Computed values

Mg₇ZnGe₄ (magnesium zinc germanide) [P4̄3m, #215]; SCAN; volume: 20.8 Å³/atom
InNbO₄ (indium niobium oxide) [Cmmm, #65]; r2SCAN; volume: 12.4 Å³/atom; vs experiment: InNbO4 (P2/c): volume = 11.96 Å³/atom (diffraction)
Y₂ScAg₃O₆ (yttrium scandium silver oxide) [C2/m, #12]; PBEsol; volume: 15.2 Å³/atom
Ag2HgSiS4 [I-42m]; HSE06; volume: 22.6 Å³/atom
Ti₆O (titanium oxide) [P3̄1m, #162], under uniaxial strain of -2% in the [112̄0] direction; HISS; volume: 14.8 Å³/atom; vs experiment: unstrained Ti6O (P-31m): volume = 15.43 Å³/atom (diffraction)
Ga₇P₃As₃Sb [R3m, #160], under uniaxial strain of +2.4% in the [0001] direction; MACE-MPA-0 (machine-learned potential); volume: 23.5 Å³/atom
PbB₂HfSe₆ [R3̄, #148]; MACE-MPA-0 (machine-learned potential); volume: 25.8 Å³/atom
Sc₄GaN₅ (scandium gallium nitride) [C2/m, #12]; HISS; volume: 10.8 Å³/atom